* Tl₃AlF₆ (thallium hexafluoroaluminate) [I4/mmm]: r2SCAN atomic volume 17.8 A^3/atom
* LiCuO [I4/mmm]: PBE atomic volume 11.7 A^3/atom [experiment: volume = 11.50 Å³/atom (diffraction)]
* ReO₃Cl [C2/m], no spin: r2SCAN+rVV10 atomic volume 16.6 A^3/atom
* GaZrTe [P-3m1]: r2SCAN+rVV10 atomic volume 24.2 A^3/atom
* NaPbSbTe3 [Cm]: r2SCAN+rVV10 atomic volume 32.3 A^3/atom
* Li₂NiVO₄ [Cm]: r2SCAN atomic volume 8.5 A^3/atom
* LuMn₆Ge₆ [P6/mmm]: r2SCAN atomic volume 14.3 A^3/atom [experiment: volume = 14.75 Å³/atom (diffraction)]
* Mn₂I₃Cl [C2]: r2SCAN+U atomic volume 39.8 A^3/atom
* Li₄CeTl₃ [Im-3m]: PBE atomic volume 22.6 A^3/atom
* Bi₂CuO₄ (bismuth cuprate) [I4cm]: r2SCAN atomic volume 15.5 A^3/atom [experiment: Bi2CuO4 (P4/ncc): volume = 14.96 Å³/atom (2 K, diffraction)]
* Pd2Sn [Pnma], no spin: r2SCAN atomic volume 16.8 A^3/atom
* NiCrO4 [Cmcm]: PBE atomic volume 11.7 A^3/atom [experiment: volume = 11.57 Å³/atom (diffraction)]